Computed values

Ca₂Pd₉As₃ (No. 15) by r²SCAN -> volumetric mass density 8.91 g/cm^3, energy above the convex hull of competing phases 20 meV atom⁻¹, atomization energy per atom 4.18 eV per atom, density of states at the Fermi level 0.49 per eV per atom
CsCl-type nickel beryllide by r²SCAN -> volumetric mass density 6.48 g/cm^3, energy above the convex hull of competing phases -81 meV atom⁻¹, atomization energy per atom 4.69 eV per atom, density of states at the Fermi level 0.53 per eV per atom [observed: density 6.25 g/cm³ (B2)]
PtAg₂ (011̄1) surface (No. 164) by r²SCAN -> surface energy 1.14 J m⁻²
Co₂B (dicobalt boride) (No. 140), (211) slab by RPBE -> DFT-RPBE adsorption energy E_ad of molecularly adsorbed H₂O -0.29 eV
wolframite-type scandium tantalate, hafnium substitutional on tantalum by the study of a defect (r2SCAN, along one configuration coordinate) -> defect emission linewidth (FWHM) at T = 300 K 0.67 eV, HR factor of the defect 21.6
YPd3Zn2 (P63/mmc) by r²SCAN -> average volume per atom 16.9 Å^3/atom
Ba₄P₃ (No. 55) by r2SCAN+rVV10 -> average volume per atom 33.5 Å^3/atom
Sr₂CaTeO₆ (No. 14) by HSE06 -> theoretical electronic band gap 5.47 eV [observed: band gap 3.75 eV (monoclinic double perovskite, ceramic, UV-vis diffuse reflectance)]
KCuZrS₃ (No. 63) by an optimally tuned hybrid (PBE-based) -> short-range HFX fraction α_SR (tuned) 28.2 %, Wannier spread Ω of the orbital used for tuning 2.32 Å²
BaRh3Ga2 (P6/mmm), neutral Rh vacancy by r²SCAN -> vacancy-induced change in total magnetic moment 0.00 Bohr magnetons
Ca₃AuN (No. 221), neutral nitrogen vacancy defect by r²SCAN -> vacancy-induced change in total magnetic moment 0.00 Bohr magnetons
double perovskite Ca₂AlNbO₆ (001) surface by band alignment in G0W0 (on r2SCAN's bands) (remark: from the mean of two faces 1.8 eV apart; about 2.0 eV more on a face of like energy) -> G0W0 electron affinity of the most stable surface 1.22 eV
Mg₃TaPt₁₂ (No. 123) by r²SCAN -> theoretical electronic band gap 0.00 eV
Cu₁₀Hg₃Zn₂Sn₅S₂₀ (No. 5), interstitial carbon by r2SCAN, against HSE06's band edges -> donor CTL below the CB minimum 0.85 eV, depth of the deepest CTL from the closest band edge 0.01 eV
BaTi₅O₁₁ (barium pentatitanate) (No. 14) by r²SCAN -> volumetric mass density 4.55 g/cm^3, energy above the convex hull of competing phases 1 meV atom⁻¹, atomization energy per atom 6.71 eV per atom [observed: density 4.58 g/cm³ (monoclinic, calculated from crystal data)]
WMo₂NiB₃ (No. 63) by r²SCAN -> volumetric mass density 10.80 g/cm^3, energy above the convex hull of competing phases 1 meV atom⁻¹, atomization energy per atom 6.56 eV per atom, density of states at the Fermi level 0.33 per eV per atom
CaCu5-type SrPt₅ (101̄0) surface by r²SCAN -> r2SCAN E_ads(N₂, molecular) -1.27 eV
inverse perovskite Ti₃AlN, compare: structure by RPBE against the same structure relaxed again -> ΔE (RPBE) relative to the lower-lying structure in the trial report 40 meV atom⁻¹
RbLaSiS4 (Pnma) by HSE06 -> theoretical smallest direct gap 3.79 eV
ScGe (Fm-3m), (001) surface by r²SCAN -> work function 4.71 eV
CrTiSe₄ (No. 10) by r²SCAN -> average volume per atom 22.1 Å^3/atom
Ag₂GaAlO₄ (No. 164) by r²SCAN -> volumetric mass density 6.79 g/cm^3, energy above the convex hull of competing phases 9 meV atom⁻¹, atomization energy per atom 4.72 eV per atom
L12 TiZn3 (Pm-3m), no spin by r²SCAN -> volumetric mass density 6.93 g/cm^3, atomization energy per atom 2.48 eV per atom, density of states at the Fermi level 0.746 per eV per atom
Pb₂Tb₂O₇ (No. 227) by r2SCAN+rVV10 -> formation energy -2.39 eV per atom
Gd₈InAl₇O₂₄ (No. 2) by r²SCAN -> formation energy -3.45 eV per atom
BaZn2Si2O7 (Cmcm) by G₀W₀@r2SCAN -> bandgap calculated with G0W0 6.43 eV
HoVO₄ (holmium orthovanadate) (No. 88) by r²SCAN -> bulk elastic modulus 164 GPa [observed: bulk modulus 160 GPa (powder, high-pressure XRD in argon)]
Ba₂HgO₃ (No. 166) by HSE06 -> theoretical electronic band gap 3.56 eV
TiV3O9 (Cc) by r2SCAN+U -> modulus of rigidity (G) 29 GPa, E 71 GPa
LaAg(CO3)2 (C2/c), (11-1) surface by r²SCAN -> surface energy 0.47 J m⁻²
GdHg (No. 221) by r²SCAN -> bulk elastic modulus 68 GPa
zircon-type lutetium phosphate (No. 141) by PBEsol, at the ground state's structure -> predicted Ce³⁺ 5d level position below the host CBM 0.92 eV